With PBE, we obtain for FeZnAsCl (No. 8) a largest on-site spin moment of 3.026 Bohr magnetons.
With vdW-DF-cx, we obtain for AgCrTe2 (P-3m1) a heat of formation of -0.04 eV per atom.
Calculations on TiNiSi<sub>4</sub> (No. 38) with SevenNet-l3i5 (machine-learned potential) yield an atomic volume of 13.4 A^3/atom.
With PET-OMAD-S (machine-learned potential), we obtain for Ta<sub>2</sub>NbTiSi<sub>4</sub> (No. 25) a heat of formation of -0.44 eV per atom.
With LDA, we obtain for AgAu<sub>2</sub>N (No. 123) an atomic volume of 18.4 A^3/atom.
Calculations on β-tin-type InSb with PBEsol yield an atomic volume of 26.4 A^3/atom. When InSb (F-43m) is measured, the volume is 33.85 Å³/atom (diffraction).
Calculations on Fe<sub>2</sub>Pt<sub>2</sub>Pd<sub>3</sub> (No. 139) with PBE (remark: doubtful) yield a density of electronic states g(E) within roughly 0.2 eV on either side of the Fermi level of 1.314 states/eV per atom.
With LDA, we obtain for a sheet of GeSe (+1% biaxial strain in its plane) a VBM depth below vacuum of 4.55 eV.
Calculations on LiLaVAs<sub>2</sub> (No. 47) (+3.6% biaxial strain in the (100) plane) with PET-OMat-S (machine-learned potential) yield an atomic volume of 20.8 A^3/atom.
Calculations on ZrTaNb<sub>2</sub>N<sub>4</sub> (No. 187) (+3% uniaxial strain along [0001], other dimensions held) with r2SCAN+rVV10 yield a density of electronic states g(E) within roughly 0.2 eV on either side of the Fermi level of 0.226 states/eV per atom.
With PET-OMat-S+D3(BJ) (machine-learned potential), we obtain for Cu<sub>2</sub>BiSbS<sub>4</sub> (No. 11) an atomic volume of 20.7 A^3/atom.
With r²SCAN, we obtain for a two-dimensional (2D) nanosheet of NbTe<sub>2</sub> (on the lattice of MoTe2) an E<sub>vac</sub> − E<sub>F</sub> of 5.04 eV.
Calculations on Ga<sub>3</sub>NPAs (No. 8) (+1% biaxial strain in the (001) plane, other dimensions held) with PBE yield a density of electronic states g(E) within roughly 0.4 eV on either side of the Fermi level of 0.030 states/eV per atom.
With MS2, we obtain for PbGe (No. 216) (on the lattice of SnGe) a density of electronic states g(E) within roughly 0.2 eV on either side of the Fermi level of 0.116 states/eV per atom.
With HSE06, we obtain for ordered Si<sub>0.5</sub>Ge<sub>0.5</sub> (No. 156) a theoretical energy band gap of 1.05 eV. Experimentally, Si0.5Ge0.5 (alloy, amorphous) has an optical gap of 1.43 eV (film, hydrogenated a-Si,Ge:H, about 50 at.% Ge, magnetron sputtered, Tauc plot).
Calculations on RuIn<sub>3</sub> (No. 136) with PBEsol yield a heat of formation of -0.16 eV per atom.
Calculations on HfTi<sub>6</sub>C<sub>7</sub> (No. 166) with PET-OMat-S (machine-learned potential) yield a lowest zone-center optical phonon frequency (negative if imaginary) of 84.47 1/cm.
With rev-vdW-DF2, we obtain for MoSSe (No. 164) an atomic volume of 19.1 A^3/atom.
With PBE0, we obtain for Cu<sub>2</sub>O (No. 224) (+3% uniaxial strain along [111]) a theoretical minimum direct energy gap of 2.565 eV. When unstrained Cu2O (cuprite, Pn-3m) is measured, the band gap is 2.06 eV.
With PBE, we obtain for KLiHI (No. 99) an atomic volume of 28.3 A^3/atom.
With PBE+D3(BJ), we obtain for HfZrTa<sub>2</sub>Se<sub>8</sub> (No. 10) a density of electronic states g(E) within roughly 0.4 eV on either side of the Fermi level of 0.366 states/eV per atom.
Calculations on LiAuSb (No. 129) with MACE-MPA-0 (machine-learned potential) (remark: without LO-TO splitting) yield a top zone-centre optical mode of 279 1/cm.
Calculations on HfO2 (P42/nmc) with SevenNet-l3i5+D3(BJ) (machine-learned potential) yield a bulk modulus of 184 GPa. In the lab, HfO2 (PbCl2 type, Pnma) shows a bulk modulus of 340 GPa.
Calculations on 2H-WSSe (P63mc) with GFN1-xTB (tight binding) yield a theoretical energy band gap of 1.52 eV. Experiment gives WSSe (P3m1) an optical gap of 1.9 eV (film, 1 layer, 0 K, photoluminescence).
Calculations on FeTi<sub>2</sub>S<sub>4</sub> (No. 12) with SCAN yield a density of electronic states g(E) within roughly 0.2 eV on either side of the Fermi level of 0.498 states/eV per atom.
Calculations on Li<sub>2</sub>TaNbO<sub>6</sub> (No. 8) with MACE-MPA-0 (machine-learned potential) (remark: without LO-TO splitting) yield a top zone-centre optical mode of 880 1/cm.
With PBE, we obtain for MnRu3 (P4/mmm) (on the lattice of MnNi3) a magnetic moment of 0.00 μ_B/atom.
With PBEsol, we obtain for HfZr<sub>2</sub>TiO<sub>8</sub> (No. 6) (-1.2% biaxial strain in the (001) plane) a unit cell dimension a of 5.270 Å, a b of 3.367 Å, a c lattice constant of 7.645 Å, a calculated density of 6.771 g/cm^3, a mean NN distance of 2.022 Å and a smallest first-neighbour distance of zirconium of 2.047 Å.
Calculations on B1 ScAs with PBEsol yield a heat of formation of -1.47 eV per atom. When it is measured, the formation enthalpy is -268 kJ/mol (298 K).
Calculations on SnGe<sub>3</sub>Se<sub>3</sub>Te (No. 123) with PBEsol yield an atomic volume of 24.0 A^3/atom.
With PET-OMat-S (machine-learned potential), we obtain for MnFeAs (No. 129) (+0.5% biaxial strain in the (001) plane) an atomic volume of 13.7 A^3/atom. Experimentally, unstrained MnFeAs (P4/nmm) has a volume of 14.00 Å³/atom (diffraction).
With PBE, we obtain for LaMnCuIr2As12 (P-1) a theoretical energy band gap of 0.00 eV.